r²SCAN run on BaLa2O4 (Cmcm) finished: formation energy = -3.39 eV per atom
r²SCAN run on La2TeF4 (R-3m) finished: formation energy = -3.90 eV per atom
r²SCAN+U run on SrCr(AsO4)2 (C2/m) finished: formation energy = -2.00 eV per atom
r²SCAN run on Ce2(CN2)NCl (Cmmm) finished: formation energy = -1.55 eV per atom
r²SCAN run on NbO2 (P-1) finished: formation energy = -2.70 eV per atom [measured: NbO2 (deformed rutile, I41/a): formation enthalpy = -190.4 kcal/mol (298.15 K, third-law analysis of data at 1673-1823 K, H2 reduction equilibrium)]
r²SCAN run on La2TiTaN5 (Cmc2_1) finished: formation energy = -1.58 eV per atom
r²SCAN+U+rVV10 run on FeCl2 (C2/m) finished: formation energy = -1.22 eV per atom [measured: FeCl2 (R-3m): formation enthalpy = -342 kJ/mol, or -1.18 eV/atom (298 K)]
r²SCAN+U run on hematophanite-type Pb4Fe3O8Br finished: formation energy = -1.47 eV per atom
r²SCAN run on TiPdPtAu (I-4m2) finished: formation energy = -0.68 eV per atom
r²SCAN run on CdAl4As4Se (R3m) finished: formation energy = -0.64 eV per atom
r²SCAN+rVV10 run on Zn3In2S6 (P3m1) finished: formation energy = -0.81 eV per atom
r²SCAN run on ordered Mg0.2Zn0.8S (P3m1) finished: formation energy = -1.10 eV per atom
r²SCAN run on Ca2Bi2O5 (P21/c) finished: formation energy = -2.12 eV per atom
r²SCAN run on ThFeAsN (P4/nmm) finished: formation energy = -1.25 eV per atom
r²SCAN+U run on MnNbF6 (P-1) finished: formation energy = -3.16 eV per atom
r²SCAN run on La3BiO7 (Cmcm) finished: formation energy = -2.92 eV per atom
r²SCAN run on GdCuO3 (Pnma) finished: formation energy = -2.21 eV per atom
r²SCAN run on Ti2SnO6 (P-31m) finished: formation energy = -2.79 eV per atom
r²SCAN run on Sc2AsTe (P6_3/mmc) finished: formation energy = -1.55 eV per atom
r²SCAN+rVV10 run on Ba4SnS5 (I4) finished: formation energy = -2.04 eV per atom
r²SCAN run on Cd2PCl2 (P21/c) finished: formation energy = -0.91 eV per atom
r²SCAN+rVV10 run on SnHPO3 (Cc) finished: formation energy = -1.67 eV per atom
r²SCAN run on Mg2Sn3O8 (P6_3mc) finished: formation energy = -2.15 eV per atom
r²SCAN run on La2Bi7O14 (P1) finished: formation energy = -1.76 eV per atom
r²SCAN+U run on CaNi3CoO8 (R-3m) finished: formation energy = -1.30 eV per atom
r²SCAN run on TlScMo2O8 (P-3m1) finished: formation energy = -2.39 eV per atom
r²SCAN run on Sr3GeO5 (P4/ncc) finished: formation energy = -2.79 eV per atom
r²SCAN run on HfTaN (P4/nmm) finished: formation energy = -1.23 eV per atom
r²SCAN+rVV10 run on beta-ThCl4 finished: formation energy = -2.58 eV per atom [measured: formation enthalpy = -1186 kJ/mol (298.15 K, recommended average of solution calorimetry results)]
r²SCAN run on Ba2CdUO6 (Fm-3m) finished: formation energy = -2.95 eV per atom
r²SCAN+rVV10 run on ThSiTe (I4/mmm) finished: formation energy = -1.02 eV per atom
r²SCAN+rVV10 run on Mg2Sn2AsP3 (C2) finished: formation energy = -0.40 eV per atom